r²SCAN+rVV10 predicts that L21 AlNi$_{2}$Sc has a volume of 13.4 Å³ per atom.

DFT-r2SCAN gives Ga$_{3}$Y$_{4}$Zn (space group Pmm2) a volume of 23.9 Å³ per atom.

HSE06+D3 gives Hg2CdTe3 (space group Imm2) a volume of 33.5 Å³ per atom.

r²SCANh predicts that Magnéli phase O$_{9}$V$_{5}$ has a volume of 10.1 Å³ per atom. When O9V5 (P-1) is measured, the volume is 10.09 Å³/atom (diffraction).

DFT-r2SCAN gives CuK$_{2}$Se$_{4}$Ta (space group Fddd) a volume of 29.6 Å³ per atom. In experiments on it, the volume is 28.92 Å³/atom (293 K, diffraction).

r²SCAN+U gives CrVO4 (space group C2/m) a volume of 11.4 Å³ per atom. In experiments on CrVO4 (Cmcm), the volume is 11.38 Å³/atom (diffraction).

DFT-r2SCAN predicts that AgCuNiO$_{4}$Sn (space group P2/m) has a volume of 12.6 Å³ per atom.

DFT-r2SCAN gives CGa$_{2}$Mo$_{2}$ (space group P6$_{3}$/mmc) a volume of 14.4 Å³ per atom.

DFT-r2SCAN gives Cs$_{2}$Ge$_{3}$In$_{6}$Te$_{14}$ (space group P-3m1) a volume of 39.3 Å³ per atom. In the lab, Cs2Ge3In6Te14 (P-3m1) shows a volume of 37.08 Å³/atom (293 K, diffraction).

DFT-r2SCAN predicts that Al$_{2}$CN$_{2}$Ti$_{5}$ (space group R3m) has a volume of 12.6 Å³ per atom.

DFT-r2SCAN gives BZr$_{2}$ (space group Cmcm) a volume of 16.9 Å³ per atom.

r²SCAN+rVV10 predicts that Sn5Te4S (space group R3m) has a volume of 30.1 Å³ per atom.

r²SCAN+rVV10 gives α-gallium sesquioxide (space group R-3c) a volume of 9.6 Å³ per atom. Experimentally, Ga2O3 (C2/m) has a volume of 10.44 Å³/atom (273 K, diffraction).

HSE06+D3 gives TeF4 (space group P212121) a volume of 15.6 Å³ per atom. In the lab, it shows a volume of 16.07 Å³/atom (diffraction).

r²SCAN+rVV10 gives lithium selenoindate (space group Pna2$_{1}$) a volume of 26.0 Å³ per atom.

DFT-r2SCAN predicts that AsSc$_{5}$Se$_{5}$ (space group C2/m) has a volume of 21.9 Å³ per atom.

DFT-r2SCAN predicts that Cu$_{4}$O$_{4}$STe (space group P2$_{1}$3) has a volume of 13.7 Å³ per atom.

DFT-r2SCAN predicts that RhSiY (space group Pnma) has a volume of 18.0 Å³ per atom.

rev-vdW-DF2 predicts that Al$_{2}$Mg$_{2}$Se$_{4}$Te (space group P-3m1) has a volume of 24.8 Å³ per atom.

DFT-r2SCAN gives InNV$_{3}$ (space group Pm-3m) a volume of 13.5 Å³ per atom.

DFT-r2SCAN gives ordered Sr$_{0.25}$Ca$_{0.75}$O (space group R-3m) a volume of 14.6 Å³ per atom.

DFT-r2SCAN gives SSiTe (space group P-1) a volume of 32.6 Å³ per atom.

DFT-r2SCAN gives Ga$_{4}$O$_{11}$Sc$_{4}$ (space group P1) a volume of 10.6 Å³ per atom.

r²SCANh gives BaNb$_{4}$O$_{13}$Ti (space group Cmcm) a volume of 13.2 Å³ per atom.